crystal & space group & system & method & longitudinal acoustic velocity (polycrystalline average) [km s⁻¹] & transverse acoustic velocity vT in polycrystalline form [km s⁻¹] & elastic Debye temperature θD [K] & lab value \\
\hline
cubic In₄AsN₃ & P4̄3m & - & GGA-PBEsol & 4.817 & 2.357 & 299.6 & - \\
rhombohedral ScLiS₂ & R3̄m & +2.25% uniaxial strain along [1-100] & GGA-PBEsol & 6.261 & 3.744 & 475.4 & - \\
MgAgAs-type PtLuSb & - & - & GGA-PBEsol & 3.946 & 2.128 & 250.8 & - \\
cubic NaGe₃ & Pm3̄m & - & PET-OMAD-S (machine-learned potential) & 3.845 & 1.927 & 242.2 & - \\
trigonal ZnBeS₂ & P3m1 & -2% uniaxial strain along [0001] & GGA-PBEsol & 6.526 & 3.542 & 462.4 & - \\
rock-salt PbSe & Fm-3m & at 6 GPa & GGA-PBE & 3.625 & 1.929 & 213.8 & PbSe (Fm-3m) at ambient pressure: transverse speed of sound 1750 m/s, or 1.75 km/s (300 K, ultrasonic pulse-echo); PbSe (NaCl type, Fm-3m) at ambient pressure: longitudinal speed of sound 3220 m/s; PbSe (cubic, Fm-3m) at ambient pressure: Debye temperature 138 K (single crystal) \\
antifluorite rubidium selenide & - & - & PET-OMAD-S (machine-learned potential) & 2.509 & 1.204 & 116.1 & - \\
rock-salt CaSe & Fm-3m & - & GGA-PBEsol & 5.024 & 2.984 & 334.8 & - \\
rhombohedral Ti₂ScB₆ & R3̄m & - & GGA-PBEsol & 11.59 & 7.654 & 1207 & - \\
rhombohedral zinc silicon nitride & R3̄m & -3% uniaxial strain along [1-100] & GGA-PBEsol & 8.567 & 4.665 & 762.5 & - \\
cubic zinc selenide & Fm3̄m & - & GGA-PBEsol & 4.532 & 2.414 & 305.0 & ZnSe (F-43m): longitudinal speed of sound 4.27 km/s (298 K), transverse speed of sound 2.46 km/s; ZnSe (cubic, F-43m): Debye temperature 273 K (300 K) \\
w-aluminum nitride & - & +1% biaxial strain in the (0001) plane & GGA-PBEsol & 10.40 & 6.079 & 913.7 & unstrained AlN (P63mc): longitudinal speed of sound 11 km/s, transverse speed of sound 6.4 km/s (from the single-crystal elastic constants), Debye temperature 1150 K (298 K) \\